How well do first-principles methods describe Bi6O7Cl3F (Pnma)?

Density: calculated: r²SCAN 8.18 g/cm³ | measured: 8.27 g/cm³ (single crystal)
Volume: calculated: r²SCAN 17.81 Å³/atom | measured: 17.76 Å³/atom (diffraction)